Simulation summary

* PbTa7O19 (P2): r2SCAN volume 12.6 Å³ per atom
* SmCo₂Si₂ (I4/mmm): r2SCAN volume 14.9 Å³ per atom
* Pt₃Ge₂ (Pnma): r2SCAN volume 17.2 Å³ per atom
* Ba₁₁Hf₅S₂₃ (P-1): r2SCAN+rVV10 volume 27.5 Å³ per atom
* NaLiAl3SbTe4 (Amm2): r2SCAN+rVV10 volume 30.1 Å³ per atom
* Nd₈O₉Se₃ (C2/m): r2SCAN volume 18.9 Å³ per atom
* ZnNi₉O₁₀ (P-1): r2SCAN+U volume 9.2 Å³ per atom
* NaTl₅Sr₉O₁₂ (P31m): r2SCAN+rVV10 volume 18.7 Å³ per atom
* Tl₄Ru₄O₁₃ (R-3m): r2SCAN volume 12.8 Å³ per atom
* In₃GaS₆ (I4₁/amd): r2SCAN volume 22.8 Å³ per atom
* Ag₂ZnSiO₄ (Pc): HSE06 volume 13.2 Å³ per atom [experimental value: volume 12.98 Å³/atom (diffraction)]
* Bi₂SeS₂ (Pnma): r2SCAN+D4 volume 26.3 Å³ per atom